Ba2 O3 Zn1 (C2/c, #15) by r2SCAN+rVV10 → computed band-gap energy 3.44 eV
O4 Sc1 V2 (I4_1/amd, #141) by Meep, on r2SCAN+U with the gap of HSE06 → wire-grid ER (365 nm) 3.9 dB, wire-grid pass-axis transmission (365 nm) 86 %
F6 Mg2 Sr1 (P-31m, #162), temperature: 300 by HSE → BTE-predicted c-direction phonon thermal conductivity κph at 300 K in HSE06 4.46 W/m·K
Co1 Fe3 Ga1 (Cm, #8) by r²SCAN → average volume per atom 12.0 Å³/atom
Ga1 O12 Rh2 V3 (P-1, #2) by r2SCAN+U → calculated density 4.42 g/cm3, ΔE vs. competing phases 34 meV per atom
Bi1 Ca1 O3 (R3, #146) by derived from AMSET without the carriers' screening of phonons (r2SCAN's bands fitted to HSE06's, with spin-orbit coupling), and from the phonons' Boltzmann equation (r2SCAN) → peak n-type ZT at 900 K with the lattice thermal conductivity scaled from 300 K 0.0286
α-trisilicon tetranitride, temperature: 300, grain: 20 by GGA-PBEsol → κ_lat,c (300 K, BTE, PBEsol) 142.68 W/m·K; vs experimental value: thermal conductivity = 59 W/(m K) (300 K)
S2 Se1 Zr1 (P2_1/m, #11) by HSE06 with spin-orbit coupling where it matters, at 300 K → m*_DOS,h (HSE06) 0.91 m_e